We ran r2SCAN+rVV10 on the (331) surface of Os2TiSn [Fm-3m] and found that its surface formation energy is 2.9 J/m².
Experiment gives BiNbO4 (Pnna) a volume of 13.83 Å³/atom (diffraction). When BiNbO4 [Pnna] is calculated with hybrid DFT (HSE06), the volume per atom is 14 Å3/atom.
When LiNi12IrO14 [R-3] is calculated with r2SCAN+U, the largest local moment is 1.66 μ_B, the saturation magnetization is 0.00 T and the energy gain of the FM state over the most stable alternative spin configuration is -85 meV per magnetic atom.
When Mg3Ga10Sn3P16 [P-43n] is calculated with DFT (r2SCAN), the G-modulus is 44 GPa and the Young's modulus is 111 GPa.
We ran DFT (r2SCAN) on ordered Mg0.9375Zn0.0625S [Im-3m] and found that its volume per atom is 18 Å3/atom.
When the (121) surface of Zr14NbAg2Hg2Sn [P42/m] is calculated with r2SCAN+rVV10, the surface formation energy is 2.1 J/m².
We ran DFT (r2SCAN) on Pa2CuAu3 [P6/mmm] and found that its volume per atom is 20 Å3/atom.
We ran DFT (r2SCAN) on a neutral O-site vacancy (V_{O}) in Bi3PtGe2O11 [Pc] (O-rich conditions) and found that its formation energy E_f is 0.6 eV.
We ran DFT (r2SCAN) on the (10-14) surface of CoGa(BO3)2 [R-3] (on: cation) and found that its ΔE_ads(H2O) at a metal/metalloid cation site is -1.61 eV, its ΔE_ads(NH3) at a metal/metalloid cation site is -2.14 eV and its E_ads(H2O) − E_ads(NH3) on a metal or metalloid ion is 0.53 eV.
We ran hybrid DFT (HSE06) on Ta12MoO33 [C2] and found that its calculated E_g is 3.8 eV.
When CdZn7Se8 [F-43m] is calculated with DFT (r2SCAN), the volume per atom is 23 Å3/atom.
We ran DFT (r2SCAN) on LiPd2Si [Fm-3m] and found that its area-weighted mean surface energy from the Wulff construction is 1.05 J/m², its flatness of the equilibrium crystal shape is 1, its equilibrium crystal shape (ECS) elongation is 1, its particle sphericity from the Wulff construction is 0.93 and its E_form (5 nm NP) is -0.570 eV atom⁻¹.